Crystal & Symmetry & Functional & Theoretical energy band gap [eV] & experiment \\
\hline
P2 S6 Sb1 Tl1 & P2$_{1}$, no. 4 & HSE06 hybrid DFT & 2.63 & band gap 2.34 eV (powder, diffuse reflectance) \\
PbGa$_{2}$O$_{4}$ (lead gallium oxide) & Ama2, no. 40 & HSE06 hybrid DFT & 4.84 & - \\
double perovskite Ca$_{2}$FeOsO$_{6}$ & - & r2SCAN meta-GGA & 0.98 & band gap 1.2 eV \\
Cu3HgI3 & C2/m & r2SCAN+rVV10 & 2.23 & - \\